Calculated properties

trigonal TiSnSe₄ (space group P3̄m1, #164); rVV10; volume: 24.9 Å³/atom
orthorhombic SnGe₂Si (space group Pmm2, #25); r2SCAN; volume: 24.9 Å³/atom
triclinic BeZnSn₂P₂As₂ (space group P1, #1); PET-OMat-S (machine-learned potential); volume: 23.0 Å³/atom
LaYSeS (space group R3m); MS2; volume: 24.3 Å³/atom
LiLuNiSn (space group F-43m), +2% biaxial strain in the (001) plane; SevenNet-l3i5 (machine-learned potential); volume: 17.1 Å³/atom
trigonal GeSi₅C₅Sn (space group P3m1, #156); rMS-RPBEl; volume: 12.8 Å³/atom
cubic Ra₂LaRuO₆ (space group Fm3̄m, #225); r2SCAN (remark: not the ground state); volume: 16.2 Å³/atom
monoclinic Cu₂CdSiSeTe₃ (space group Cm, #8), -2% uniaxial strain parallel to [100]; PET-MAD-S 1.6 (machine-learned potential); volume: 26.4 Å³/atom
monoclinic InSbS (space group C2/m, #12); r2SCAN+rVV10; volume: 29.5 Å³/atom
monoclinic Fr₂Ga₂Sb₂O (space group C2/m, #12); r2SCAN+D3(BJ)-ATM; volume: 31.4 Å³/atom
FeSi-type CrSi; HSE12s; volume: 11.6 Å³/atom; vs measured: volume 12.33 Å³/atom (diffraction)
tetragonal Sr₂TiNbO₆ (space group I4/m, #87), +2% uniaxial strain parallel to [110]; PBEsol; volume: 12.5 Å³/atom
tetragonal YbNi₂Si₂ (space group I4/mmm, #139), ε_biax = +1.5% in the (100) plane; OFR2; volume: 15.0 Å³/atom
γ''-NbNi3 (space group I4/mmm), -1% uniaxial strain along [001]; HSE06; volume: 11.9 Å³/atom; vs measured: unstrained NbNi3 (I4/mmm): volume 12.14 Å³/atom (diffraction)
tetragonal Hg₃S₂Se (space group P4̄m2, #115); PBEsol; volume: 26.5 Å³/atom
orthorhombic HfTiSi₂ (space group Amm2, #38); HSE06; volume: 15.8 Å³/atom
SeOF2 (space group P21/m), at 1 GPa; HSE06+D3; volume: 15.6 Å³/atom; vs measured: SeOF2 (Pca21) at ambient pressure: volume 16.44 Å³/atom (diffraction)
KNa2ZnH5 (space group Immm); r2SCAN+D4; volume: 12.7 Å³/atom
rhombohedral LuRhF₆ (space group R3̄, #148); HSE06 (remark: doubtful: it relaxed to a cell whose proportions differ from the given one's by over 8%); volume: 16.0 Å³/atom
FeSi-type RuSi, ε_biax = -1% in the (111) plane; GAM; volume: 12.3 Å³/atom
trigonal Nb₃Se₂Te₄ (space group P3m1, #156), at a pressure of 2 GPa; LDA; volume: 22.9 Å³/atom
orthorhombic ZrTiVO (space group Immm, #71); HSE06; volume: 13.8 Å³/atom
Ba4TeO3 (space group Pm-3m); PET-MAD-S 1.6 (machine-learned potential); volume: 28.7 Å³/atom
monoclinic InSe (space group C2/m, #12), -4.5% uniaxial strain parallel to [001]; HSE06+D3; volume: 27.3 Å³/atom